LaOS [No. 64] by r²SCAN+rVV10 => energy of formation -2.94 eV per atom
C10Na [No. 65] by r²SCAN+rVV10 => density 2.02 g/cm³, cohesive energy 7.09 eV/atom, states at Fermi level 0.186 per eV per atom
Hf4NiAl2 [Cmmm] by r2SCAN meta-GGA => volume 18.0 Å³ per atom
Ba2O6ScV [No. 225] by r2SCAN meta-GGA => energy of formation -3.22 eV per atom
FeCo6Cu [R-3m] by r2SCAN meta-GGA => density 8.82 g/cm³, cohesive energy 4.58 eV/atom, states at Fermi level 0.813 per eV per atom
AgScSe6Ti2 [No. 162] by r²SCAN+D4 => energy of formation -1.28 eV per atom
As2GeTe4 [No. 160] by HSE06 hybrid DFT => calculated least direct gap 0.07 eV
ZrSnMo2S6 [P6322] by r²SCAN+rVV10 => energy of formation -1.06 eV per atom
CoGeNaO4 [No. 13] by r2SCAN meta-GGA => volume 11.0 Å³ per atom
Fe5O12V3 [No. 4] by r²SCAN+U => energy of formation -1.99 eV per atom
yavapaiite-type GeO8P2Sr [No. 12] by r2SCAN meta-GGA => density 3.97 g/cm³, energy above competing phases -23 meV/atom, cohesive energy 5.48 eV/atom
scheelite-type scandium vanadate by HSE06 hybrid DFT => calculated least direct gap 3.98 eV [observed: ScVO4 (I41/amd): optical gap = 3.49 eV (77 K, lowest band of the luminescence excitation spectrum)]
Sc7Tl3 [No. 71] by r2SCAN meta-GGA => energy of formation -0.33 eV per atom
AlPtY [No. 189], compare: structure by DFT (PBEsol) => volume in PBEsol 19.26 Å³ per atom, formation energy in PBEsol -1.128 eV per atom
TlAsO4 [I41/a] by r²SCANh => calculated band gap 1.63 eV
FeMn2Sb2 [No. 62] by r2SCAN meta-GGA => net moment 0.00 μB per atom
LaPS [No. 11] by DFT (PBE) => volume 23.3 Å³ per atom
B2 cesium bromide by a fit to the RPA's screening (on r²SCAN's bands) => inverse range of the screening 1.21 Å⁻¹
ordered Ba0.5Ca0.5Te2 [No. 125] by DFT (PBE) => volume 35.4 Å³ per atom
Ba3GeS4Te [No. 62] by HSEsol => energy of formation -1.72 eV per atom
I6PrTl [No. 10] by r²SCAN+rVV10 => density 5.14 g/cm³, energy above competing phases 67 meV/atom
Rb2Co2O5 [R-3m] by r²SCAN+U => density 3.97 g/cm³
B2FeO6V [No. 148], transition: Curie by PBE force theorem => Curie-Weiss temperature by the force theorem -334 K, magnon bandwidth by the force theorem 100 meV, spin-wave stiffness by the force theorem 275 meV Å²
Ca2Os2O7 [Fd-3m] by r2SCAN meta-GGA => density 7.07 g/cm³, energy above competing phases -25 meV/atom, cohesive energy 5.67 eV/atom
Cs6IPt [No. 225] by r2SCAN meta-GGA => density 2.47 g/cm³, cohesive energy 1.79 eV/atom, states at Fermi level 0.52 per eV per atom
Fe4Ge3Ni2Si3Y3 [No. 44], double counting: fixed, kelvin: 600 by PBEsol+DMFT at 600 K with a fixed double counting => magnetic ions' share of the states at the poorer edge of the gap by DMFT, taken as 0 if there is no gap or a wide band sets it 0.0 %
H8N2Se4 [No. 5] by r²SCAN+rVV10 => volume 14.4 Å³ per atom
MgFeSiO4 [Imma] by r2SCAN meta-GGA => density 4.23 g/cm³, energy above competing phases 79 meV/atom, cohesive energy 5.72 eV/atom
BMn2Rh2 [No. 123] by r2SCAN meta-GGA => net moment 0.19 μB per atom
HB2O2 [I-42d] by DFT (PBE) => calculated band gap 5.21 eV
BC3KN3 [No. 162] by r2SCAN meta-GGA => net moment 0.00 μB per atom
full-Heusler Co2GeMn by DFT (PBE) => volume 11.8 Å³ per atom